First-principles data

BaBiO$_{2}$Cl (space group Cmcm); r2SCAN+rVV10; cell volume per atom 21.5 Å³/atom
rubidium lead bromide RbPbBr$_{3}$ (space group Pnma); r2SCAN+rVV10; cell volume per atom 34.6 Å³/atom
cubic K2SnBr6 (space group Fm-3m); r²SCAN; cell volume per atom 33.4 Å³/atom
K$_{2}$LiBi intermetallic (space group P6$_{3}$/mmc); HSE06+D3; cell volume per atom 32.5 Å³/atom
CsSb4O6Cl (space group P6/mmm); HSE06+D3; cell volume per atom 22.4 Å³/atom
tin fluoride SnF$_{4}$ (space group I4/mmm); r2SCAN+rVV10; cell volume per atom 12.7 Å³/atom; vs expt.: volume 13.01 Å³/atom (diffraction)
lithium lanthanum germanide Li$_{4}$La$_{3}$Ge$_{4}$ (space group Immm); GGA-PBE; cell volume per atom 21.6 Å³/atom; vs expt.: volume 21.33 Å³/atom (200 K, diffraction)
β-Ca$_{3}$N$_{2}$; r²SCAN; cell volume per atom 18.1 Å³/atom